First-principles data

Compound  Space group  System  Theory  Remark  Result  experiment
MgPd4Pt35  I4/m  -  DFT (r2SCAN)  -  formation energy per atom -0.08 eV per atom  -
monoclinic FeTiO3F  Cc  -  r²SCAN+U  -  net magnetic moment μ 0.00 μB per atom  -
TbInSiO5  P21/c  -  r²SCAN+rVV10  4f moments left out  net magnetic moment μ 0.00 μB per atom  -
trigonal BeAl2O4 (beryllium aluminium oxide)  P-3m1  -  DFT (r2SCAN)  -  K_0 227 GPa  BeAl2O4 (Pnma): bulk modulus = 240 GPa (single crystal, aggregate average of measured single-crystal elastic constants)
monoclinic ScSn2SbS6 (001) surface  P2_1  -  r²SCAN+rVV10  -  surface energy σ 0.36 J/m^2  -
monoclinic ZrWMoO7  Cm  -  r²SCAN+rVV10  -  calculated density 5.89 g/cm³; energy above the convex hull of competing phases 146 meV per atom; atomization energy per atom 6.61 eV per atom; N(E_F) 0.14 per eV per atom  -
calcium metaborate(I)  -  -  DFT (r2SCAN)  -  V/N 11.0 Å³/atom  volume = 10.98 Å³/atom (diffraction)
tetragonal BaPt2Al2  I4/mmm  -  DFT (r2SCAN)  -  shear modulus G 25 GPa; modulus of elasticity in tension 64 GPa  -
NiCoMnMo4B7N7Se2S6Cl6  P3  -  hybrid DFT (HSE06)  -  calculated band gap 1.68 eV  -
cubic ClF6 (110) surface  Im-3m  another cut  DFT (r2SCAN)  -  WF 8.10 eV  -
cubic ZrAuGa  F-43m  -  DFT (r2SCAN)  -  K_0 129 GPa  -
tetragonal BaCo2Ge2  I4/mmm  -  DFT (r2SCAN)  -  highest magnetic moment on any atom 1.30 μB; μ_0M_s 0.00 T; absolute spin polarisation at the Fermi level 0.00 %; energy change from FM to the most stable non-FM ordering -25.6 meV per magnetic atom  -
orthorhombic V5Fe4B2  Cmmm  -  DFT (r2SCAN)  -  calculated density 6.68 g/cm³; energy above the convex hull of competing phases 114 meV per atom; atomization energy per atom 5.26 eV per atom; N(E_F) 0.63 per eV per atom  -
monoclinic Y2Zn2TaN5  P2_1/m  -  DFT (r2SCAN)  -  calculated density 6.85 g/cm³; energy above the convex hull of competing phases 7 meV per atom; atomization energy per atom 5.50 eV per atom  -
monoclinic TeO2 (tellurium(IV) oxide)  C2/c  -  r²SCAN+rVV10  -  formation energy per atom -1.11 eV per atom  TeO2 (P41212): formation enthalpy = -77.69 kcal/mol, or -1.123 eV/atom (298 K)
monoclinic MgMn6O12  Cc  -  r²SCAN+U  -  shear modulus G 80 GPa; modulus of elasticity in tension 199 GPa  -
Sc3Co3Ga2Sn  P-62m  -  DFT (r2SCAN)  the magnetic order is undecided  highest magnetic moment on any atom 1.57 μB; μ_0M_s 0.00 T; absolute spin polarisation at the Fermi level 0.00 %; energy change from FM to the most stable non-FM ordering -12.4 meV per magnetic atom  -
triclinic TcCCl7  P-1  -  r²SCAN+rVV10  -  calculated minimum direct band gap 0.13 eV  -
monoclinic Zn3MoO6  P2  -  DFT (r2SCAN)  -  calculated density 5.61 g/cm³; energy above the convex hull of competing phases 46 meV per atom; atomization energy per atom 4.51 eV per atom  -
triclinic BaZrNbSe5  P1  -  DFT (r2SCAN)  -  calculated band gap 0.00 eV  -
rhombohedral CuInXeBr4  R-3m  -  r²SCAN+rVV10  -  calculated density 3.92 g/cm³; energy above the convex hull of competing phases 124 meV per atom; atomization energy per atom 2.39 eV per atom  -
cubic KNa2P (210) surface  Fm-3m  -  DFT (r2SCAN)  -  surface energy σ 0.47 J/m^2  -
Y6Co13Cu5  Amm2  -  DFT (r2SCAN)  -  calculated density 7.54 g/cm³; energy above the convex hull of competing phases 33 meV per atom; atomization energy per atom 4.52 eV per atom; N(E_F) 0.49 per eV per atom  -
tetragonal Cu3GaIr4Os2Ta2S16 (101) surface  I-42m  -  DFT (r2SCAN)  may be polar  surface energy σ 0.85 J/m^2  -